Computed values

With r²SCAN+rVV10, we obtain for Rb₂Sb₂Si (No. 72) a formation energy of -0.4 eV/atom. Calculations on r-boron monosulfide with r²SCAN+rVV10 yield a formation energy of -0.5 eV/atom. With DFT (r2SCAN), we obtain for Se₃TeZr₃ (No. 176) a formation energy of -1.4 eV/atom. With r²SCAN+rVV10, we obtain for Cs₂I₄Mg (No. 139) a formation energy of -1.5 eV/atom. With hybrid DFT (HSE06), we obtain for zircon-type lutetium phosphate (No. 141) a formation energy of -3.1 eV/atom. Experiment gives LuPO4 (I41/amd) a formation enthalpy of -1956 kJ/mol, or -3.378 eV/atom (powder, 298.15 K, oxide-melt solution calorimetry). With DFT (r2SCAN), we obtain for La3SnN (Pm-3m) a formation energy of -1.1 eV/atom. With DFT (r2SCAN), we obtain for Pd3InPbSe2 (R-3m) a formation energy of -0.5 eV/atom. With HSE06+D3, we obtain for K2O (Pnma) a formation energy of -1.2 eV/atom. In the lab, K2O (anti-fluorite, Fm-3m) shows a formation enthalpy of -86.4 kcal/mol (298 K).